Simulation summary

Within PBEsol, AgCuZnSnSe4 [I-4] is found to have an atomic volume of 24 Å³ per atom.
Within MACE-MPA-0 (machine-learned potential), Ni3In2Sb [#191] is found to have an atomic volume of 18 Å³ per atom.
When H2SO4 (C2/c) at ambient pressure is measured, the volume is 11.15 Å³/atom (diffraction). Within LDA, H2SO4 [C2/c] (at 6 GPa) is found to have an atomic volume of 8 Å³ per atom.
Within PBEsol, LaLuO3 [Pnma] (+1% biaxial strain in the (001) plane) is found to have an atomic volume of 15 Å³ per atom.
Experimentally, ScVO4 (I41/amd) has a volume of 11.79 Å³/atom (296 K, diffraction). Within LDA, zircon-type ScVO4 [I41/amd] is found to have an atomic volume of 11 Å³ per atom.
As measured, KNO2 (Cm) has a volume of 18.41 Å³/atom (diffraction). Within PBEsol, KNO2 [Imm2] is found to have an atomic volume of 18 Å³ per atom.
SbAsP6 [R3] was studied in HSE06, where its atomic volume equals 22 Å³ per atom.
Experiment gives PbO2 (P42/mnm) a volume of 13.88 Å³/atom (diffraction). PbO2 [#12] was studied in HSE06, where its atomic volume equals 15 Å³ per atom.
Al3PAs2 [Imm2] was studied in PET-OMAD-S (machine-learned potential), where its atomic volume equals 22 Å³ per atom.
Within LDA, ordered LiNbSe1.5S0.5 [#156] is found to have an atomic volume of 17 Å³ per atom.
Ga4NP2As [R3m] was studied in r2SCAN+SOC, where its atomic volume equals 19 Å³ per atom.
Within MS-B86bl, GaAl2PSb2 [#156] is found to have an atomic volume of 27 Å³ per atom.
Within optB88-vdW, CdInGaSiO6 [#146] is found to have an atomic volume of 11 Å³ per atom.
Within r2SCAN, V4CrFe [#123] (+1% biaxial strain in the (001) plane) is found to have an atomic volume of 12 Å³ per atom.
Within N12, HfZrAsN [#160] is found to have an atomic volume of 15 Å³ per atom.
Within vdW-DF3-opt2, La4Hg3Ga [#166] is found to have an atomic volume of 28 Å³ per atom.